Computed values

DFT-PBEsol predicts that C40 titanium disilicide has a V/N of 14 Å3/atom. Measurements on TiSi2 (Fddd) find a volume of 14.14 Å³/atom (diffraction).